hexagonal Ca₄Nb₂S₉ (space group P6₃/m) | DD-RSH-CAM | computed band gap: 2.87 eV
Sr3LaFe4C4 (space group I4mm), on the lattice of Ca3LaFe4C4 | optB86b-vdW+U | average DOS within approximately ±0.4 eV of the Fermi level: 0.835 states/eV per atom
AgCd2AlTe4 (space group I-42m) | LDA | frequency of the lowest Γ-point optical mode (negative values denote imaginary frequencies): 29.34 cm⁻¹
tetragonal MoAl (space group P4/mmm) | HSE06 | average DOS within approximately ±0.2 eV of the Fermi level: 0.491 states/eV per atom | average electron speed at the Fermi level: 8.253 10⁵ m/s
Nb2WCN2 (space group Amm2), +1.5% shear strain between [010] and [001] | r2SCAN | frequency of the lowest Γ-point optical mode (negative values denote imaginary frequencies): 158.5 cm⁻¹
orthorhombic TlTeS (space group Cmcm), under an applied pressure of 4.5 GPa | HISS (remark: doubtful: it relaxed to a cell whose proportions differ from the given one's by over 8%; without LO-TO splitting) | highest-frequency Γ mode without LO–TO splitting: 268 cm⁻¹
GaNbO4 (space group P2/c) | LDA | frequency of the lowest Γ-point optical mode (negative values denote imaginary frequencies): 137.4 cm⁻¹
hexagonal close-packed lutetium, +1% isotropic strain within the (112̄0) plane | MS2 | average volume per atom: 28.2 Å³/atom [experiment: unstrained Lu (P63/mmc): volume 29.69 Å³/atom (diffraction)]
tetragonal Ti₂Ag (space group I4/mmm) | TM | computed band gap: 0.00 eV
orthorhombic Ag₁₀PtAu (space group Fmmm) | MACE-MPA-0 (machine-learned potential) | average volume per atom: 17.7 Å³/atom
Cd2HgZnSe4 (space group Pmm2) | MACE-MPA-0 (machine-learned potential) | average volume per atom: 28.6 Å³/atom
Ca2SnO4 (space group Pbam), at 9 GPa | HSE06 | average volume per atom: 12.2 Å³/atom [experiment: Ca2SnO4 (Pbam) at ambient pressure: volume 13.02 Å³/atom (diffraction)]
tetragonal Ca₂LaNbO₆ (space group I4/m) | MN12-SX | computed band gap: 4.73 eV
orthorhombic ordered In₀.₅Al₀.₅P₀.₅Sb₀.₅ (space group Pmm2), under an applied pressure of 6 GPa | PBEsol on HSE06 bands+SOC | μ_n (directional avg., T = 300 K): 557.7 cm² V⁻¹ s⁻¹ | Tr(μ_h)/3 at room temperature: 597.2 cm² V⁻¹ s⁻¹
Lu2InF7 (space group Cmmm) | PBEsol | reciprocal of the direction-averaged inverse hole effective mass: 3.730 m_e | frequency of the highest optical mode at Γ in the computed cell: 516.2 cm⁻¹
tetragonal LaTi₂PdIr (space group I4mm) | HSE06 | bulk elastic modulus: 121 GPa